DFT results

At the PBE level, a 2D slab of TaSe2 (same cell size and shape as TaS2) shows a density of states within about 0.2 eV of the Fermi energy of 0.639 states/eV per atom.
At the HSE06@PBE level, La2YAl3O9 [Cmmm] (+1.6% biaxial strain in the (001) plane) shows a computed direct band gap of 5.042 eV.
At the PBEsol level, ZnCdO2 [No. 123] shows a density of 7.577 g cm⁻³, a mean nearest-neighbor separation of 2.253 Å, a cell parameter a of 3.194 Å, a cell parameter along the c axis of 4.507 Å and a mean distance d_avg of the 6 nearest atoms from the Zn site of 2.257 Å.
According to PET-OMat-S (machine-learned potential), SnSiO4 [Pmmm] (at 10 GPa) has an average volume per atom of 10.0 Å^3/atom.
At the Tersoff (force field) level, SiGe [No. 156] shows an average volume per atom of 21.3 Å^3/atom.
According to PBEsol, Cd2SSe [Cm] (Cm order with 50% unlike pairs) (remark: doubtful: it includes the strain energy of another functional's geometry) has an E − E(Cm order, 44% unlike pairs) of -1.032 meV/atom.
According to PBE, Zn2SSe [No. 115] has a computed Eg of 1.48 eV.
According to PBE, Sc2ZrSiO7 [No. 8] has an E_f of -3.27 eV per atom.
At the PBEsol level, Zn2STe [R3m] shows a cell parameter a of 4.047 Å, a cell parameter along the c axis of 19.86 Å, a density of 5.137 g cm⁻³, a mean nearest-neighbor separation of 2.400 Å, a shortest center-to-vertex distance in the Zn coordination polyhedron of 2.309 Å and a longest Zn–X distance (X = first-shell neighbor) of 2.623 Å.
According to HSE06@PBE, BAl2PAs2 [No. 44] has a computed direct band gap of 1.421 eV.
According to PBEsol, MnP-type NiSi [No. 62] (P = 10 GPa) has an average volume per atom of 11.2 Å^3/atom. As measured, NiSi (Pnma) at ambient pressure has a volume of 12.10 Å³/atom (diffraction).
According to rigid-ion Morse (force field), TiZrO4 [No. 65] (P = 5 GPa) has a K0 of 270 GPa. In experiments on TiZrO4 (columbite-type (alpha-PbO2), disordered cations, Pbcn), the bulk modulus is 144 GPa (ceramic, 300 K, high-pressure x-ray diffraction).